First-principles data

formula; symmetry; case; theory; remark; result; lab value
β-gallium monosulfide; P63/mmc; S-site Se, 1 in 16; PBEsol+D3; -; ΔE_sub 0.38 eV; -
LaYNb2O8; C2; -; GGA-PBEsol; -; formation energy per atom -3.24 eV atom⁻¹; -
collapsed tetragonal CaFe2As2; I4/mmm; (100) surface, 3.9 Å film; GGA-PBEsol; doubtful; electron work function 4.34 eV; CaFe2As2 (122-type iron arsenide, I4/mmm): work function = 2.7 eV ((001) face, photoemission spectroscopy)
Ge4H; -; two-dimensional (2D) nanosheet, with Cl for the outermost H; GGA-PBEsol; -; ionisation energy 5.81 eV; -
Pb6S5Se; P-3m1; (10-10) slab, 3.7 Å film; HSE06@PBE; -; computed bandgap 1.56 eV; -
RbNaHI; P4mm; -; r²SCAN; -; "computed largest energy gap near the Fermi level 3.805 eV; computed ε(lowest unoccupied) − ε(highest occupied) 3.805 eV"; -
NbWS2Se2; P-6m2; -; PBE+D3(BJ); -; "a 3.291 Å; lattice constant c 12.30 Å; crystallographic density Dx 7.182 g/cc; ⟨dNN⟩ 2.501 Å; average distance from Nb to its 6 nearest neighbors 2.465 Å"; -
ordered Mg0.25Cd0.25Zn0.5O; Pm; -; r²SCAN; doubtful: it includes the strain energy of another functional's geometry; formation energy per atom -1.80 eV atom⁻¹; -
TiPtSi; Pnma; (001) surface, 11.0 Å film; GGA-PBEsol; -; surface energy 2.55 J/m2; -
Ta2NbCN2; Amm2; (010) slab, 4.6 Å film; BLYP; -; electron work function 3.73 eV; -
Hf12AsS20Se3; R3; -; LDA; -; "computed largest energy gap near the Fermi level 0.519 eV; computed ε(lowest unoccupied) − ε(highest occupied) 0.000 eV"; -
rutile hafnium dioxide; P42/mnm; (001) slab, 4.8 Å film; HSE06@PBE; -; computed minimum direct band gap 4.109 eV; bulk HfO2 (monoclinic, P21/c): smallest direct gap = 5.61 eV (powder, 300 K, diffuse reflectance)
Mg2GeO4 (magnesium orthogermanate); P-3m1; neutral Li interstitial defect, 28-atom cell, from the pure elements; GGA-PBEsol; doubtful: it includes the strain energy of another functional's geometry; defect formation enthalpy ΔHf -0.01 eV; -
TaC; -; (11-20) film, about 8 Å thick, with Nb for the outermost Ta; GGA-PBEsol; -; electron work function 3.78 eV; -
AlCu; R-3m; (11-20) surface, 5.5 Å film; PET-OMat-S (machine-learned potential); -; surface energy 1.22 J/m2; -
CoFe; R-3m; (11-20) slab, 8.9 Å film; LDA; -; electron work function 3.83 eV; -
ordered Zn0.25Cd0.75O; P-43m; -; HSE; -; computed bandgap 1.19 eV; Zn0.25Cd0.75O (alloy, Fm-3m): optical gap = 2.8 eV
cassiterite (tin(IV) oxide); -; (100) slab, 4.8 Å film; HSEsol; -; ionisation energy 9.28 eV; SnO2 (rutile, P42/mnm): ionisation energy = 8.5 eV
Co3Pt5GeSi7; Pm; -; MACE-MPA-0 (machine-learned potential); -; "Hill shear modulus 77.57 GPa; VRH Young's modulus 203.9 GPa; isotropic Poisson ratio (VRH) 0.315"; -
MgInAlO4; Imma; neutral In monovacancy, 28-atom cell; r²SCAN; -; "mean radial displacement of the defect's first coordination shell (positive outward) 0.071 Å; maximum host-atom displacement 0.108 Å"; -
Ta (elemental tantalum); Im-3m; -; rev-vdW-DF2; -; "D(E) averaged from about 0.4 eV below to about 0.4 eV above EF 1.298 states/eV per atom; free-carrier plasma energy averaged over all directions 8.964 eV; product of resistivity and electron mean free path, averaged over directions 4.177 10⁻¹⁶ Ω m²"; plasma energy = 6.2 eV
Ga2AlNP2; Imm2; (100) slab, 5.4 Å film; GGA-PBE; doubtful: it includes the strain energy of another functional's geometry; surface energy 0.92 J/m2; -
ordered Ge0.875Si0.125; P3m1; Si-site In, 1 in 4; PET-OMAD-S (machine-learned potential); -; ΔE_sub 0.58 eV; -
MnNi2In; Fm-3m; -; r²SCAN; -; net spin moment 1.24 μ_B/atom; saturation moment per atom = 1.028 μB (5 K, SQUID magnetometry)
delta3-molybdenum mononitride; -; neutral C interstitial defect, 32-atom cell, Mo-rich; r²SCAN; doubtful: it includes the strain energy of another functional's geometry; defect formation enthalpy ΔHf 3.58 eV; -
zincblende Sn0.5Ge0.5; -; (110) slab, 10.8 Å film, hydrogen-capped; GGA-PBE; -; ionisation energy 4.47 eV; -
Y2CO; R-3m; -; MACE-MPA-0 (machine-learned potential); -; volume per atom 15.6 Å³ per atom; -
LaSbO4 (lanthanum orthoantimonate); Pbcn; (001) slab, 7.7 Å film; PBE+D3; -; surface energy 1.32 J/m2; -
SnCuO2; P4mm; -; PBEsol+D3(BJ); doubtful: it includes the strain energy of another functional's geometry; formation energy per atom -0.85 eV atom⁻¹; -
In2Ga2P3As; Cm; -; r²SCAN; -; volume per atom 23.5 Å³ per atom; -
Ag4WO4; I4/mmm; (001) slab, 4.8 Å film; revTPSS; -; ionisation energy 5.15 eV; -
In6P3SbAs2; P31m; (10-10) slab, 6.4 Å film; GGA-PBEsol; -; computed bandgap 0.85 eV; -